| formula | space group | functional | mean atomic volume [Å^3/atom] | measured |
|---|---|---|---|---|
| CdZnO2 | P3m1 | PET-OMat-S+D3(BJ) (machine-learned potential) | 14.3 | - |
| Ca2GeO4 | P21/c | r²SCAN | 14.2 | Ca2GeO4 (Pnma): volume 14.46 Å³/atom (295 K, diffraction) |